CuLiI2 (I-42d) by HSE06+D3 => calculated least direct gap 3.90 eV, calculated band gap with spin-orbit coupling 3.68 eV, density 4.80 g/cm³, energy above competing phases 28 meV/atom
rock-salt RbBr by r2SCAN+rVV10 => elongation of the equilibrium shape 1, flatness of the equilibrium shape 1, mean surface energy of the equilibrium shape 0.17 J/m², formation energy of a 5 nm particle -1.918 eV per atom
KScC2O6 (I-42d) by hybrid DFT (HSE06) => calculated band gap 6.69 eV
Ti2MnLaO6 (Pmn2_1), neutral O vacancy (V_O) by DFT (r2SCAN) => change of the net moment by a vacancy 0.01 μB
Sc7LuLa8SbAsSe12S8Br2 (P1) by G0W0 with spin-orbit coupling => calculated band gap 2.32 eV
CaCoSi (P4/nmm) by DFT (r2SCAN) => volume 18.2 Å³ per atom
αII-VO5P by DFT (r2SCAN) => net moment 0.00 μB per atom
Zr32BC24N7(001) (Pmmm) by the study of adsorption in HSE06 (starting from r2SCAN's structures) => adsorption energy of H by HSE06 -0.73 eV, adsorption energy of N by HSE06 -1.13 eV, adsorption energy of H less that of N by HSE06 0.40 eV
Al2GaSe2S2(0001) (P-3m1) by band alignment in G0W0 (on r2SCAN's bands) => ionisation energy by G0W0 at the most stable face 8.58 eV, electron affinity by G0W0 5.59 eV
anatase (TiO2) by hybrid DFT (HSE06) => calculated least direct gap 4.03 eV, density 3.91 g/cm³, energy above competing phases -160 meV/atom [expt.: smallest direct gap 3.98 eV (anatase, experiment quoted from earlier work), density 3.84 g/cm³ (anatase, theoretical density)]
AlCa2PCl4 (P-3m1) by DFT (r2SCAN) => net moment 0.00 μB per atom
Al7NaO2N6 (P2/m) by DFT (r2SCAN) => density 3.10 g/cm³, energy above competing phases 43 meV/atom, cohesive energy 5.67 eV/atom
Ni8O7 (Pmmm) by DFT (r2SCAN) => density 6.90 g/cm³, energy above competing phases 97 meV/atom, cohesive energy 4.78 eV/atom
Hg13Se2 (C2/m) by DFT (r2SCAN) => density 11.32 g/cm³, energy above competing phases 68 meV/atom, cohesive energy 0.74 eV/atom, states at Fermi level 0.28 per eV per atom
GaBiS3 (Pcca) by r2SCAN+rVV10 => density 5.13 g/cm³, cohesive energy 3.50 eV/atom
NiKO2 (C2/m) by r2SCAN+U => density 3.14 g/cm³, energy above competing phases 14 meV/atom
corundum-type Ta2Mg4O9 (P-3c1), pH: 7 by a Pourbaix diagram (r2SCAN, with tabulated energies of ions and oxides) => driving force to decompose in water at pH 7 and 1.23 V 0.14 eV per atom, share of its atoms other than O and H that dissolve or leave as gas at pH 7 and 1.23 V 67 %, volume of the solids with oxygen that it turns into at pH 7 and 1.23 V, over its own 0.5
ZrCdCu2O4 (P2/c) by DFT (r2SCAN) => energy of formation -1.84 eV per atom
Rb7TlTe4 (R-3m) by DFT (r2SCAN) => volume 50.9 Å³ per atom
BeB2 (P-3m1) by DFT (r2SCAN) => net moment 0.00 μB per atom
InPtCaLi (F-43m) by DFT (r2SCAN) => mean surface energy of the equilibrium shape 0.61 J/m², flatness of the equilibrium shape 1, elongation of the equilibrium shape 1, sphericity of the equilibrium shape 0.93, formation energy of a 5 nm particle -0.589 eV per atom
Sc2Mg2O5(01-18) (R-3m) by r2SCAN+rVV10 => surface energy 1.74 J/m²
Y2NaS3(01-12) (P-3m1) by DFT (PBEsol) => work function 2.97 eV
TaKSeS (P6_3mc) by r2SCAN+rVV10 => calculated band gap 0.90 eV